crystal & symmetry & case & functional & volume [Å³/atom] & experiment \\
\hline
AuAgGa4 & Pmn21 & +0.8% biaxial strain in the (010) plane & DFT (PBEsol) & 17.7 & - \\
Mg₃ZnCd₂S₃Se₃ & Cm & ε_[010] = +1.5%, uniaxial & DFT (PBE) & 25.3 & - \\
stannite copper cadmium tin selenide & I-42m & under biaxial strain of -0.5% in the (001) plane & PET-MAD-S 1.6 (machine-learned potential) & 24.5 & unstrained Cu2CdSnSe4 (I-42m): volume = 24.26 Å³/atom (diffraction) \\
SnSiGeO₆ & P1 & - & MACE-MPA-0 (machine-learned potential) & 15.3 & - \\
ordered Ge₀.₈Sn₀.₂ & I-4m2 & - & PET-OMat-S (machine-learned potential) & 26.4 & - \\
molybdenum (Mo) & Im-3m & relaxed from bcc & DFT (PBEsol) & 15.3 & volume = 15.59 Å³/atom (diffraction) \\
HfTaNb2N4 & P2/m & at 2.5 GPa & PET-OMAD-S (machine-learned potential) & 10.6 & - \\
PdNi₃Sn₄ & Pm & under biaxial strain of +1% in the (100) plane & DFT-LDA & 16.7 & - \\
ordered In₀.₄Al₀.₆P & Imm2 & under biaxial strain of -2% in the (100) plane & PET-OMAD-S+D3(BJ) (machine-learned potential) & 21.2 & - \\
Ti₂HfCN₂ & P3m1 & - & PET-OMAD-S (machine-learned potential) & 10.3 & - \\
ordered Cs₀.₅Na₀.₅LiCl₃ & P4/mmm & under 4.5 GPa & DFT (PBEsol) & 20.2 & - \\
Rb₂VPAs & Immm & under 3 GPa & PET-OMat-S (machine-learned potential) & 26.3 & - \\
CsFeS2 & Immm & -3% biaxial strain in the (001) plane & DFT (PBE) & 28.9 & unstrained CsFeS2 (Immm): volume = 28.79 Å³/atom (diffraction) \\
Si₈Ge₇C & F-43m & - & GFN1-xTB (tight binding) & 21.3 & - \\
K₂AuAlI₆ & P4/mmm & under 2 GPa & WC & 35.1 & - \\
PtAl2 & I4/mmm & - & PW91 & 15.5 & PtAl2 (Fm-3m): volume = 17.20 Å³/atom (diffraction) \\